According to HSEsol, KSr₃GeCl₃ (space group I4mm) has a net moment of 0.00 μB per atom. According to PBE, Hf₄Ir₇Si₆ (space group Im3̄m) has a volume of 15.5 Å³ per atom. According to r²SCAN+U, FeTiNbO6 (space group P42nm) has a net moment of 0.00 μB per atom. At the r²SCAN+rVV10 level, BaTeCl₆ (space group P6₃/m) shows a volume of 30.9 Å³ per atom. At the r²SCAN+rVV10 level, AuZn₂AlPo₄ (space group I4̄) shows an energy of formation of -0.15 eV per atom. At the r²SCAN+U+rVV10 level, Sr₂FeO₄ (space group P4/nmm) shows a volume of 14.2 Å³ per atom. According to r²SCAN+rVV10, BaTiSe3 (space group P63/mmc) has a density of 5.44 g/cm³, an energy above competing phases of 7 meV/atom, a cohesive energy of 4.80 eV/atom and a states at Fermi level of 0.22 per eV per atom. At the r²SCAN+rVV10 level, PbSnTe₂ (space group Pmc2₁) shows a density of 7.31 g/cm³, an energy above competing phases of 30 meV/atom and a cohesive energy of 3.25 eV/atom. At the r²SCAN+U+rVV10 level, Mn₄NBr₅ (space group P31m) shows a net moment of 0.00 μB per atom. According to r²SCAN+rVV10, Fr2CsTe2 (space group R-3m) has a volume of 51.8 Å³ per atom. According to r2SCAN, PdSn (space group Fm3̄m) has a density of 9.03 g/cm³, a cohesive energy of 3.90 eV/atom and a states at Fermi level of 0.487 per eV per atom. At the PBE level, Li₂(N₃)Br (space group Ibam) shows a bulk modulus of 23 GPa. According to HSE06, Tl₄HgTe₃ (space group Iba2) has a computed band gap of 0.63 eV. At the r²SCAN+D4 level, (H₃O)Cl₅ (space group Pmn2₁) shows an energy of formation of -0.56 eV per atom. According to an independent-particle absorption spectrum (r²SCAN+rVV10, shifted to HSE06's gap), TiNBr (space group Pca2₁) (gap: HSE06, wavelength: 589, thickness: 500) has a Abbe number of 10.3. At the HSE06 level, Cs₂PdBr₂Cl₃ (space group I4/mmm) shows a computed band gap of 1.33 eV. At the r2SCAN level, Mn3N2 (space group P63/mmc) shows a volume of 11.7 Å³ per atom. According to PBE, U2N2Te (space group I4/mmm) has a density of 10.99 g/cm³, an energy above competing phases of -83 meV/atom, a cohesive energy of 6.42 eV/atom and a states at Fermi level of 1.17 per eV per atom. In experiments on it, the density is 10.64 g/cm³ ((Na0.25Bi0.75)2O2Cl type, X-ray density). According to r2SCAN, Li₂O (space group P4/n) has a net moment of 0.00 μB per atom. At the r2SCAN level, BaPtH6 (space group R-3m) shows a volume of 11.9 Å³ per atom. According to PBEsol, on the structure from r²SCAN+U, of the electrons alone, ThV₂O₇ (space group P6₃/mmc) has a refractive index in PBEsol of 1.823 and a birefringence in PBEsol of 0.039. At the PBE level, Cs₃VCO₈ (space group Cm) shows a net moment of 0.00 μB per atom. At the r2SCAN level, LiMnAs (space group P6̄2m) shows a largest atomic moment of 3.96 μB, a magnetisation of 0.00 T and a lead of parallel spins over the best other order of -269 meV per magnetic atom. When LiMnAs (tetragonal, antiferromagnetic, P4/nmm) is measured, the ordered moment is 3.72 μB (for Mn, 1.6 K, neutron powder diffraction). At the r2SCAN level, SrNi5 (space group P-3) shows an energy of formation of 0.04 eV per atom. At the r²SCAN+rVV10 level, KCrO₃F (space group Cc) shows a volume of 15.5 Å³ per atom. At the r2SCAN level, Ag₆O(AsO₄)₂ (space group I4/mmm) shows a density of 6.46 g/cm³, an energy above competing phases of 89 meV/atom, a cohesive energy of 3.48 eV/atom and a states at Fermi level of 0.20 per eV per atom. According to r²SCAN+U, MnO (space group P6₃/mmc) has a largest atomic moment of 4.24 μB, a magnetisation of 0.00 T and a lead of parallel spins over the best other order of -89.2 meV per magnetic atom. When MnO (Fm-3m) is measured, the ordered moment is 5 μB (for Mn, neutron diffraction). According to HSE06, ordered MgSe₀.₂S₀.₈ (space group R3̄m) has a computed least direct gap of 3.95 eV. At the r²SCAN+U level, FeVO₄·H₂O (space group C2/c) shows a computed least direct gap of 2.18 eV. According to r²SCAN+rVV10, CsPb2ScO6 (space group P-31m) has a density of 5.65 g/cm³, an energy above competing phases of 82 meV/atom and a cohesive energy of 4.63 eV/atom. According to PBE, Y2ReOs3 (space group P63/mmc) (no spin) has a density of 14.17 g/cm³, a cohesive energy of 7.19 eV/atom and a states at Fermi level of 1.09 per eV per atom. At the r²SCAN+rVV10 level, SrCaCu₂O₄ (space group P4/mmm) shows a shear modulus of 77 GPa and a Young's modulus of 195 GPa.